Calculated properties

formula & space group & system & method & remark & result & lab value \\
\hline
monoclinic Ag1 Cd2 Cu3 Si2 Te8 & C2 & - & r²SCAN & - & effective mass of electrons 0.09 mₑ & - \\
RhPd8 & I4/mmm & - & vdW-DF-C09 & - & DOS near E$_{F}$ (about ±0.4 eV) 1.798 states/eV per atom & - \\
Mo2CSi & P-6m2 & Nb substituting for Mo, 1 in 18 & GGA-PBEsol & - & DOS near E$_{F}$ (about ±0.4 eV) 0.525 states/eV per atom & - \\
rhombohedral ordered AlP$_{0.2}$As$_{0.4}$Sb$_{0.4}$ & R3m & neutral Cu interstitial, simulation box of 40 atoms & GGA-PBEsol & doubtful: the moment doesn't fit the electron count, so bands are partly filled on this k-mesh & calculated energy separation between the highest filled and lowest empty states 0.000 eV & - \\
cubic Mn1 Mo1 V2 & Fm$\bar{3}$m & - & optB86b-vdW & - & calculated bandgap energy 0.00 eV & - \\
monoclinic Ba2 Lu2 O5 & C2/m & - & GGA-PBEsol & - & volume per atom 17.5 Å³ per atom & - \\
orthorhombic Ni1 Si3 Zr2 & Fmmm & neutral missing Zr atom (next to 2 Ni and 10 Si), relative to the pure elements, supercell of 24 atoms & r2SCAN+rVV10 & - & formation enthalpy 4.11 eV & - \\
Mg3BN3 & P63/mmc & Ge substituting for B, 16.7% Ge & GGA-PBEsol & - & calculated energy separation between the highest filled and lowest empty states 0.095 eV & - \\
tetragonal barium tetrafluorobromate & I$\bar{4}$ & Cl substitutional on F (site 2 of 4), 1 out of 32 & GGA-PBEsol & - & substitution energy E$_{sub}$ 1.81 eV & - \\
orthorhombic Mg3 Pd1 Pt1 & Cmcm & (010) facet, 15.9 Å thick film & r2SCAN+SOC & doubtful: it includes the strain energy of another functional's geometry & specific surface energy 0.64 J/m² & - \\
monoclinic Co1 Na1 O6 W1 Y1 & P2$_{1}$ & neutral missing Y atom, simulation box of 40 atoms & LDA & - & total spin magnetic moment of the cell 14.98 Bohr magnetons; largest atomic spin magnetic moment 2.814 Bohr magnetons & - \\
triclinic Al5 As1 Ga1 P5 & P1 & - & DSH & - & calculated bandgap energy 2.39 eV & - \\
Sr3GaSb3 & P21/c & - & r²SCAN & - & cell parameter a 11.80 angstrom; unit-cell parameter b 14.59 angstrom; lattice constant c 13.55 angstrom; angle between the a and c axes of the conventional cell 125.0 ° & b = 14.509 Å (diffraction, on the paper's own axes) \\
wolframite-type magnesium molybdate & - & In substitutional on Mg, 1 out of 4 & HSE06 & - & calculated max. energy gap near E$_{F}$ 2.584 eV; calculated energy separation between the highest filled and lowest empty states 0.912 eV; total spin magnetic moment of the cell 0.982 Bohr magnetons; largest atomic spin magnetic moment 0.717 Bohr magnetons & undoped MgMoO4 (C2/m): band gap 4.97 eV (single crystal, optical absorption edge) \\
Zr3Ge2SiN8 & Imm2 & neutral Si interstitial, 28-atom cell, from the pure elements & LDA & doubtful: it includes the strain energy of another functional's geometry & formation enthalpy -1.69 eV & - \\
rhombohedral Ga1 Mg2 O6 Pt1 & R3 & neutral missing Pt atom, simulation box of 40 atoms & optB88-vdW & - & DOS near E$_{F}$ (about ±0.4 eV) 0.471 states/eV per atom & - \\